When fluorite-type Sn<sub>2</sub>Pt (biaxial ε<sub>∥</sub> = -1%, (111) plane) is calculated with hybrid DFT (HSE06), the V/N is 22.3 Å^3/atom. In experiments on unstrained Sn2Pt (Fm-3m), the volume is 22.25 Å³/atom (diffraction).

When MgTl2SiTe4 (I-42m) (-3% uniaxial strain along [100]) is calculated with PET-OMat-S (machine-learned potential), the V/N is 32.6 Å^3/atom.

We ran GFN1-xTB (tight binding) on Al5P4As (I-4m2) and found that its V/N is 21.5 Å^3/atom.

When ordered In<sub>0.5</sub>Ga<sub>0.5</sub>AsO<sub>4</sub> (#2) is calculated with MACE-MPA-0 (machine-learned potential), the V/N is 10.6 Å^3/atom.

We ran rVV10 on In<sub>3</sub>HfN<sub>4</sub> (#221) and found that its V/N is 13.4 Å^3/atom.

When K<sub>2</sub>RbFrOI<sub>2</sub> (#107) is calculated with DFT (PBEsol), the V/N is 38.4 Å^3/atom.

When Sc3Co6CdIn2 (C2/m) is calculated with r2SCAN+rVV10, the V/N is 14.4 Å^3/atom.

When BSi<sub>2</sub>P (#122) is calculated with DFT (LDA), the V/N is 14.8 Å^3/atom.

We ran DFT (r2SCAN) on Zr2PtCuAl4 (Amm2) and found that its V/N is 16.7 Å^3/atom.

We ran AM05 on ordered Zr<sub>0.5</sub>Ti<sub>0.5</sub>C (#164) and found that its V/N is 11.2 Å^3/atom.

When BaNi2Si (Pmmn) is calculated with r2SCAN+rVV10, the V/N is 19.5 Å^3/atom.

When Pt4AgTiCu4 (Pmmm) is calculated with DFT (r2SCAN), the V/N is 14.0 Å^3/atom.

When IrCo3GeSi3 (R3) is calculated with DFT (r2SCAN), the V/N is 11.7 Å^3/atom.

When AgBaGe<sub>3</sub> (#107) is calculated with DFT (r2SCAN), the V/N is 23.0 Å^3/atom.

We ran vdW-DF on Ti<sub>3</sub>STe<sub>5</sub> (#156) and found that its V/N is 29.6 Å^3/atom.

We ran HISS+SOC on La2Ni3Ge (P-6m2) and found that its V/N is 20.0 Å^3/atom.

When ordered Ga<sub>0.5</sub>Al<sub>0.5</sub>As (#26) is calculated with DFT (PBEsol), the V/N is 22.7 Å^3/atom.

When HfPtSi (F-43m) (-1% uniaxial strain along [001]) is calculated with DFT (PBEsol), the V/N is 18.4 Å^3/atom. When unstrained HfPtSi (Pnma) is measured, the volume is 15.91 Å³/atom (diffraction).

We ran PET-OMAD-S (machine-learned potential) on V<sub>2</sub>TaC<sub>2</sub> (#166) and found that its V/N is 10.9 Å^3/atom.

We ran hybrid DFT (HSE06) on GaAgPtPd (#139) (biaxial ε<sub>∥</sub> = -1%, (001) plane) and found that its V/N is 15.3 Å^3/atom.

We ran DFT (LDA) on Rb2Pb2S3 (C2/m) and found that its V/N is 29.8 Å^3/atom.

When MoZn<sub>3</sub>O<sub>6</sub> (#146) is calculated with DFT (r2SCAN), the V/N is 10.8 Å^3/atom.

We ran hybrid DFT (HSE06) on orthorhombic TaLaO<sub>4</sub> (biaxial ε<sub>∥</sub> = +1.5%, (100) plane) and found that its V/N is 14.0 Å^3/atom. Measurements on unstrained TaLaO4 (Cmc21) find a volume of 13.61 Å³/atom (diffraction).

When Sr2SeTe (P4/mmm) is calculated with DFT (PBEsol), the V/N is 33.0 Å^3/atom.